ordered Hg0.25Mg0.75S (space group #160) by r2SCAN+SOC => electron band mass 0.23 m_0
Rb2K3AgO2Te (space group #25) by r2SCAN+D4 => mean atomic volume 31 A^3/atom
CdHg2ZnTe4 (space group R3m) by PET-OMat-S (machine-learned potential) => mean atomic volume 35 A^3/atom
NiCuAl (space group Amm2), on the lattice of NiCuGa by DFT-PBEsol => DOS within ~0.2 eV of EF 0.368 states/eV per atom
HfTa2WO10 (space group P4mm), +5.4% shear strain between [110] and [001] by r2SCAN+SOC => energy relative to the unstrained structure 2.770 meV/atom, shear stress τ 1.297 GPa
zinc-blende gallium phosphide by AM05 => mean atomic volume 20 A^3/atom [observed: volume 20.24 Å³/atom (diffraction)]
BaAg3In (space group #107) by vdW-DF3-opt2 => DOS within ~0.2 eV of EF 0.470 states/eV per atom
BaCaSeS (space group P1) by DFT-HSE06 => calculated energy gap 2.9 eV
SrAl4S7 (space group #15) by CAM-B3LYP => calculated energy gap 6.8 eV
CaHfN2 (space group #166) by DFT-r2SCAN => calculated Eg^dir 1.692 eV
Mg3NSb (space group Pm-3m), -1.6% biaxial strain in the (001) plane by PBEsol on HSE06 bands + SOC => electron mobility averaged over all directions at 300 K 425.6 cm2/V·s, 300 K electron mobility averaged within the strain plane 414.0 cm2/V·s, 300 K electron mobility, perpendicular to the plane of strain 448.7 cm2/V·s, hole mobility at 300 K averaged over x, y and z 262.0 cm2/V·s, mean mobility of holes parallel to the strained plane at 300 K 319.9 cm2/V·s, hole mobility μh normal to the plane of strain at 300 K 146.2 cm2/V·s
GeSnSSe (space group R-3m) by PET-MAD-S 1.6 (machine-learned potential) => C44 48.43 GPa, νH 0.259, speed of sound (longitudinal, polycrystalline) 4.305 km/s, polycrystalline shear wave velocity 2.455 km/s, elastic Debye temperature θD 283.4 K